Calculated properties

Within r²SCAN+U, mullite-type Bi$_2$Fe$_4$O$_9$ is found to have a net moment of 0.00 μB per atom.

Within r2SCAN, tetragonal BaLa$_3$As$_3$S (P4$_2$/mcm, No. 132) is found to have a net moment of 0.00 μB per atom.

As measured, Ga1.5Fe0.5O3 (alloy, C2/m) has a band gap of 2.78 eV (film, doped, optical transmission). hexagonal FeGa$_3$O$_6$ (P$\bar{6}$m2, No. 187) was studied in r²SCAN+rVV10, where its calculated band gap equals 1.35 eV.

CaHg2As2 (P-3m1) was studied in r2SCAN, where its volume equals 24.7 Å³ per atom.

orthorhombic BiFe$_2$TaO$_8$ (Imm2, No. 44) was studied in r²SCAN+U, where its net moment equals 0.00 μB per atom.

Within r²SCAN+rVV10, Tl2Hg2Cd4Te7 (Cm) is found to have a volume of 34.2 Å³ per atom.

Experiment gives Ca2SiO4 (phase not stated) a Young's modulus of 140 GPa. Within r2SCAN, gamma-Ca$_2$SiO$_4$ is found to have a shear modulus of 53 GPa and a Young's modulus of 135 GPa.

Within r²SCAN+rVV10, orthorhombic Li$_5$AsO (Pnma, No. 62) is found to have an energy of formation of -1.29 eV per atom.